Computed values

At the WC level, the (110) surface of NaSbO2 (C2/c) (9.2 Å film) (remark: doubtful: it includes the strain energy of another functional's geometry) shows a surface energy of 0.33 J/m². At the PBE+D3(BJ) level, a free-standing 2D crystal of 4Ha-NbSe2 (N = 3 layers) shows a density of states within about 0.2 eV of the Fermi level of 0.862 states/eV per atom. At the DFT-PBE level, Ag4AuEu (Cmmm) (remark: doubtful: it includes the strain energy of another functional's geometry) shows an energy of mixing from EuAu5 and EuAg5 in the P6/mmm structure of -14.13 meV/atom. At the DFT-PBEsol level, the (110) surface of zinc-blende CdTe (F-43m) (11.4 Å film) shows an electron affinity of 3.86 eV. Experimentally, CdTe (F-43m) has an electron affinity of 4.28 eV (p-type). At the Stillinger-Weber (force field) level, Cd2S4SeZn3 (Cm) shows a transverse speed of sound in a polycrystal of 2.715 km/s and an elastic Debye temperature of 320.2 K. According to DFT-PBEsol, chromium incorporated on the manganese sublattice in B2Mn (P6/mmm) (substitution level 1/8) has a lattice constant a of 2.990 Å, a lattice constant c of 2.885 Å, a mean distance from the doped site to its 12 nearest neighbours of 2.248 Å and a change in volume per atom of 0.173 %. At the HSE06@PBE level, a free-standing 2D crystal of MoS4W (Pm) (N = 3 layers) shows a calculated band gap of 1.55 eV. Experiment gives MoS4W (alloy, P63/mmc) an optical gap of 1.87 eV (1 layer, reflectance contrast at room temperature). At the DFT-PBE level, BaMn2As2 (I4/mmm) (remark: not the ground state) shows a lattice constant a of 3.898 Å and a lattice constant c of 13.49 Å. Measurements on it find a = 4.169, c = 13.473 Å (tetragonal ThCr2Si2-type, single crystal, 293 K, single-crystal x-ray diffraction). According to DFT (LDA), the InN3ScY (110) surface (I4mm) (4.7 Å slab) has a calculated smallest direct gap of 0.582 eV. At the DFT-PBE level, nitrogen incorporated on the carbon sublattice (site 1 of 2) in CHf (P63mc) (25% N doping) shows a lattice constant a of 3.661 Å, a lattice constant c of 10.59 Å, a mean distance from the doped site to its 4 nearest neighbours of 2.151 Å and a change in volume per atom of -2.261 %. According to DFT (LDA), the C2SiTa (11-20) surface (P3m1) (9.7 Å slab) has a work function of 4.05 eV. At the DFT-r2SCAN level, a neutral zirconium vacancy in Mo2Zr (I41/amd) ((001) biaxial strain ε = -0.8%, 24-atom cell, Zr-rich limit) (remark: doubtful: it includes the strain energy of another functional's geometry) shows a formation energy of 5.46 eV. At the DFT-PBE level, a neutral indium vacancy (site 1 of 2) in Al2InN3 (P3m1) (simulation box of 36 atoms) (remark: doubtful: the moment doesn't fit the electron count, so bands are partly filled on this k-mesh) shows a net spin moment of the cell of 2.598 μB and a largest spin moment on one atom of 0.914 μB. According to DFT-PBEsol, the Ge2Hf2NiPt (11-20) surface (R3m) (6.3 Å slab) has a surface energy of 2.24 J/m². At the optB88-vdW level, the 3C-CSi (110) surface (F-43m) (slab thickness 7.8 Å, H-passivated) shows a calculated band gap of 2.34 eV. When bulk CSi (3C, zincblende, F-43m) is measured, the band gap is 2.4 eV (298 K). According to DFT-HSE06, bromine incorporated on the selenium sublattice (site 2 of 3) in SSe3Zr2 (P3m1) (substitution level 1/12) has a calculated widest gap near the Fermi level of 0.812 eV and a calculated gap between filled and empty levels of 0.000 eV. At the DFT (LDA) level, silicon incorporated on the indium sublattice (site 3 of 6) in AsIn2P (P3m1) (substitution level 1/18) shows a lattice constant a of 4.190 Å, a lattice constant c of 20.37 Å, a mean distance from the doped site to its 4 nearest neighbours of 2.395 Å and a change in volume per atom of -0.910 %. According to HSE06@PBE, CN4Si2 (Aea2) has a calculated band gap of 5.74 eV. At the r2SCAN+D3(BJ)-ATM+SOC level, the (100) surface of B2Te5 (I4/m) (16.0 Å film) (remark: doubtful: it includes the strain energy of another functional's geometry) shows a surface energy of 0.32 J/m². At the DFT-PBEsol level, a neutral antimony vacancy (site 2 of 4) in Al3AsGa2Sb4 (Cm) (simulation box of 30 atoms) shows a mean outward shift of the defect site's first shell of neighbours of -0.525 Å and a largest shift of a host atom of 0.894 Å. At the DFT-PBE level, the AlB2Ga2P5 (11-20) surface (R3m) (5.4 Å slab) shows a work function of 5.02 eV. At the DFT-PBEsol level, MgNi4O8Zn (I-4) shows a net magnetic moment of 0.28 μB per atom. According to DFT (LDA), NbW2CN2 (P-6m2) has a bulk modulus of 402 GPa. According to B3LYP, BrClCu2 (P213) has a calculated widest gap near the Fermi level of 2.413 eV and a calculated gap between filled and empty levels of 2.413 eV.